compound	system	measured	functional	mean atomic volume [A^3/atom]
half-Heusler HfPtGe	under biaxial strain of +1.6% in the (111) plane	-	PBEsol	19.4
cubic InN	-1% [110] uniaxial strain	unstrained InN (P63mc): volume = 15.39 Å³/atom (diffraction)	PET-MAD-S 1.6 (machine-learned potential)	15.5